Calculated properties

Ag22Cd14Zn8S9 (P-4m2, #115) by r²SCAN => heat of formation -0.33 eV/atom
Co4Ni7PdH (P4/mmm, #123) by r²SCAN => heat of formation 0.03 eV/atom
germanium (R-3c, #167) by r²SCAN => heat of formation 0.44 eV/atom
MgScCl4 (P-3m1, #164) by r2SCAN+rVV10 => heat of formation -2.25 eV/atom
BiInNbTe5 (P1, #1) by r2SCAN+rVV10 => heat of formation -0.38 eV/atom
TiSi2-type titanium digermanide, spin-unpolarized by r²SCAN => heat of formation -0.39 eV/atom
CeFe3CoGe (P3m1) by r2SCAN+rVV10 => heat of formation -0.09 eV/atom
LiAlGe2As4 (I-4, #82) by r2SCAN+rVV10 => heat of formation -0.30 eV/atom
MnCuZnP2 (P1, #1) by r2SCAN+rVV10 => heat of formation -0.26 eV/atom
Hf5Ti2B2 (Cmmm) by r²SCAN => heat of formation -0.32 eV/atom
CuAu2TiSe4 (P2/m, #10) by r2SCAN+rVV10 => heat of formation -0.48 eV/atom
CoMn2O5 (Cc, #9) by r2SCAN+U => heat of formation -1.63 eV/atom
AgTaSb2Te6 (P21/m, #11) by r2SCAN+rVV10 => heat of formation -0.10 eV/atom
BiPtS3 (C2/m) by r2SCAN+rVV10 => heat of formation -0.34 eV/atom
TcFe2B (Cmcm, #63) by r²SCAN => heat of formation -0.18 eV/atom
Ag4Cu5O10 (P-1, #2) by r²SCAN => heat of formation -0.47 eV/atom
Al2MoO5 (C2/m, #12) by r²SCAN => heat of formation -2.74 eV/atom
Ba2GaSe3 (P21/m) by r²SCAN => heat of formation -1.81 eV/atom
Ba3RhSe5 (P21/m, #11), spin-unpolarized by r²SCAN => heat of formation -1.69 eV/atom
VCrGe2 (Pbam, #55) by r²SCAN => heat of formation -0.08 eV/atom
TmB18C3 (C2/c, #15) by r²SCAN => heat of formation -0.27 eV/atom
Na2MnO4 (Cmcm) by r2SCAN+U => heat of formation -1.60 eV/atom [experiment: Na2MnO4 (phase not stated): formation enthalpy = -1156 kJ/mol (298 K)]
WBi3 (P4/nmm, #129) by r2SCAN+rVV10 => heat of formation 0.07 eV/atom
cubic distrontium silicide by r²SCAN => heat of formation -0.46 eV/atom [experiment: Sr2Si (Pnma): formation enthalpy = -119.1 kJ/mol (powder, 298 K, Knudsen effusion mass spectrometry and weight loss)]